First-principles data

Formula, Space group, System, Theory, Remark, Result, lab value
AgCu2Al intermetallic, No. 156, at 7.5 GPa, LDA (VWN), -, mean density of states in a window of roughly ±0.4 eV centred on E_F 0.253 states/eV per atom, -
lanthanum bismuth gallium oxide (LaBiGa2O6), No. 164, -, GGA-PBE, -, volumetric mass density 6.804 g cm⁻³; mean distance to the closest neighbouring atom 2.037 Å; lattice parameter along the a axis 3.755 Å; unit-cell parameter c 11.66 Å; mean distance between the gallium site and the 2 closest atoms 1.870 Å, -
sodium lanthanum tin oxide (Na2La2Sn3O10), No. 139, -, GGA-PBEsol, -, formation enthalpy -2.18 eV atom⁻¹, -
In2GaPAs2, Imm2, -, PET-OMat-S (machine-learned potential), -, formation enthalpy -0.25 eV atom⁻¹, -
lanthanum palladium germanide (LaPd2Ge2), No. 139, -4.5% uniaxial strain along [001], r²SCAN, -, lattice parameter along the a axis 4.466 Å; unit-cell parameter c 9.673 Å; volumetric mass density 8.555 g cm⁻³; mean distance to the closest neighbouring atom 2.652 Å; shortest La–neighbor distance in the first coordination shell 3.292 Å; first-shell La bond distance (max.) 3.388 Å, "unstrained LaPd2Ge2 (CeAl2Ga2 type, I4/mmm): a = 4.338, c = 10.063 Å"
Ba2NiMoSe6, Fm-3m, at 3 GPa, GGA-PBEsol, -, mean density of states in a window of roughly ±0.2 eV centred on E_F 0.813 states/eV per atom, -
indium gallium phosphide (In3GaP4), No. 65, -, r²SCAN, -, mean density of states in a window of roughly ±0.2 eV centred on E_F 0.506 states/eV per atom, -
TiSiC2, P63mc, +3% biaxial strain in the (0001) plane, GW (G₀W₀@PBEsol), -, theoretical lowest direct band-gap energy E_dir 1.843 eV, -
A15 Zr3Sn, -, -, GGA-PBE, -, volume per atom 22.6 A^3/atom, volume 22.31 Å³/atom (diffraction)
galena (PbS), Fm-3m, -, LDA, -, theoretical lowest direct band-gap energy E_dir 0.157 eV, "smallest direct gap 0.41 eV (rocksalt, 300 K)"
2H-BaMnO3, No. 194, -, PET-OMat-S (machine-learned potential), without LO-TO splitting, top zone-centre optical mode 639 1/cm, "highest zone-centre phonon 663 cm⁻¹ (powder, 300 K, IR reflectivity)"
Mg2CdZn5Se8, R3m, -2% biaxial strain in the (0001) plane, GGA-PBEsol, -, electron band mass 0.11 m₀, -
Ag2NiSn, P4/nmm, +1% biaxial strain in the (110) plane, GGA-PBEsol, doubtful, energy relative to the unstrained structure 1.269 meV atom⁻¹, -
gold chromium sulfide (AuCrS2), No. 160, -, GGA-PBE, -, magnetization M 0.75 Bohr magnetons per atom, -
yttrium chloride (YCl3), -, isolated sheet, HSE06, -, electron affinity χ 2.90 eV, -
Pd2Au2In3Sn, Amm2, -1.2% uniaxial strain along [001], GGA-PBEsol, -, mean density of states in a window of roughly ±0.4 eV centred on E_F 0.350 states/eV per atom; uniaxial stress σ (positive in tension) -1.098 GPa, -
AlB2N3, No. 194, at 6 GPa, PBE+D3(BJ), -, volume per atom 9.8 A^3/atom, -
GeTiO4, No. 216, -, r²SCAN, doubtful, hole effective mass m_h* harmonically averaged over directions 2.286 m₀, -
lithium arsenide (Li2As3), No. 12, -, SCAN, doubtful: it includes the strain energy of another functional's geometry, formation enthalpy -0.33 eV atom⁻¹, -
tin germanide (SnGe9), No. 44, -, GFN1-xTB (tight binding), -, lowest Γ-point phonon frequency excluding acoustic modes (imaginary reported as negative) 44.21 1/cm, -
zirconium titanium oxide (ZrTi3O8), No. 65, "-2.4% biaxial strain in the (010) plane, other dimensions held", GFN1-xTB (tight binding), -, hole effective mass m_h* harmonically averaged over directions 0.898 m₀; energy relative to the unstrained structure 15.98 meV atom⁻¹; direction-averaged in-plane stress σ_ip (positive for tension) -11.73 GPa, -
MoSiC2, No. 186, -, SevenNet-l3i5 (machine-learned potential), -, formation enthalpy 0.20 eV atom⁻¹, -
ZrPt3S4Se4, No. 10, -, GGA-PBEsol, doubtful: it includes the strain energy of another functional's geometry, formation enthalpy -0.56 eV atom⁻¹, -
AuAgSn3 intermetallic, No. 5, +2.4% shear strain between [001] and [010], r²SCAN+rVV10, -, mean density of states in a window of roughly ±0.2 eV centred on E_F 0.351 states/eV per atom, -
tungsten molybdenum sulfide (WMoS4), No. 187, +3% uniaxial strain along [11-20], GFN1-xTB (tight binding), doubtful: it relaxed to a cell whose proportions differ from the given one's by over 8%, volume per atom 17.6 A^3/atom, -
ScB7N8, P-6m2, -, GGA-PBE, -, mean density of states in a window of roughly ±0.4 eV centred on E_F 0.090 states/eV per atom, -
scandium yttrium nitride (Sc4YN5), No. 166, -, LDA, -, formation enthalpy -2.33 eV atom⁻¹, -
lead tin iodide (PbSnI4), No. 166, -, r²SCAN+rVV10, -, electron band mass 0.36 m₀, -
Pb4SSe2Te, Pmm2, -, WC, without LO-TO splitting, top zone-centre optical mode 174 1/cm, -
tungsten molybdenum oxide (WMoO6), No. 103, -, LDA, without LO-TO splitting, top zone-centre optical mode 1058 1/cm, -
InAlAsSb, No. 156, -, PET-OMat-S (machine-learned potential), -, Voigt–Reuss–Hill shear modulus 25.89 GPa; E_Hill 65.95 GPa; C11 84.75 GPa; C12 34.60 GPa; C13 23.66 GPa; C33 103.7 GPa, -
Sn2Ge3Si3, No. 156, -, GGA-PBEsol, -, volume per atom 24.4 A^3/atom, -